Calculated properties

MnCr2Se4 (P-1), -3% biaxial strain in the (001) plane, other dimensions held
functional: HSE06 hybrid DFT
net magnetic moment: 0.0 μB per atom

Fe2C (diiron carbide) (I4/mcm, tetragonal), same cell size and shape as Fe2B
functional: WC
net magnetic moment: 1.3 μB per atom
measured: unstrained Fe2C (χ, C2/c): saturation moment per atom 1.17 μB

Co2B (dicobalt boride) (I4/mcm, tetragonal), biaxially strained by +1.6% in the (001) plane, cell otherwise fixed
functional: DFT (PBEsol)
net magnetic moment: 0.6 μB per atom
measured: unstrained Co2B (I4/mcm): saturation moment per atom 0.5222 μB (single crystal, easy-axis spontaneous magnetization from Arrott-Belov plots)

V3Ge2Sn (Imm2, orthorhombic)
functional: AM05
remark: doubtful: it relaxed to a cell whose proportions differ from the given one's by over 8%
net magnetic moment: 0.2 μB per atom

FeAuF6 (iron gold fluoride) (R-3, rhombohedral)
functional: TASK
net magnetic moment: 0.4 μB per atom

CdIrF6 (cadmium iridium fluoride) (R-3, rhombohedral)
functional: HISS
net magnetic moment: 0.1 μB per atom

γ-nickel orthosilicate, biaxially strained by +3% in the (111) plane, cell otherwise fixed
functional: r2SCAN0
net magnetic moment: 0.6 μB per atom

BaMo2O4 (barium molybdenum oxide) (Imma, orthorhombic)
functional: r2SCAN meta-GGA
net magnetic moment: 0.0 μB per atom

Mo3Rh2Co intermetallic (P-6m2, hexagonal)
functional: SCAN
net magnetic moment: 0.2 μB per atom

NiO2F2 (P-1, triclinic), same cell size and shape as PdO2F2
functional: HSE06 hybrid DFT
net magnetic moment: 0.0 μB per atom

Rb4RuO4 (rubidium ruthenium oxide) (C2/m, monoclinic), [100], [010] shear strain component = +3.38%
functional: vdW-DF-cx
net magnetic moment: 0.2 μB per atom

MnFe2Ni3 intermetallic (P2/m, monoclinic)
functional: TASK
net magnetic moment: 1.9 μB per atom

AgMnInTe3 (silver manganese indium telluride) (P1, triclinic)
functional: DFT-LDA
net magnetic moment: 0.0 μB per atom

L10 CoPt (P4/mmm), -1.2% uniaxial strain along [110]
functional: HSE06 hybrid DFT
net magnetic moment: 1.3 μB per atom
measured: unstrained CoPt (P4/mmm): net moment 1.2 μB/atom

CrWPt8Pd2 intermetallic (Fmmm, orthorhombic)
functional: r2SCAN+rVV10
net magnetic moment: 0.2 μB per atom

Hf2VS2Se3Te (Cm, monoclinic)
functional: HSE06+D3(BJ)
net magnetic moment: 0.2 μB per atom

Pd2Ni intermetallic (I4/mmm, tetragonal), uniaxial strain ε = +1% along [001]
functional: vdW-DF-C09
net magnetic moment: 0.5 μB per atom

Tl2MnSnS4 (thallium manganese tin sulfide) (I-42m, tetragonal)
functional: N12
net magnetic moment: 0.0 μB per atom

WTi2S5Te (P3m1, trigonal), same cell size and shape as WMo2S5Te
functional: rVV10+SOC
net magnetic moment: 0.1 μB per atom

Rh2FeGa (P4/mmm)
functional: HSE06 hybrid DFT
net magnetic moment: 1.2 μB per atom

VCo3Al2 intermetallic (P4/mmm, tetragonal), uniaxial strain ε = -2.4% along [001]
functional: LDA (VWN)
net magnetic moment: 0.3 μB per atom

Ba2LaRuO6 (R-3), -2% uniaxial strain along [11-20]
functional: WC
remark: not the ground state
net magnetic moment: 0.3 μB per atom

Fe4Pd6ZnAg intermetallic (I4/mmm, tetragonal)
functional: LDA (VWN)
net magnetic moment: 1.1 μB per atom

Fe2Sb (P4/nmm)
functional: r2SCAN meta-GGA
net magnetic moment: 1.8 μB per atom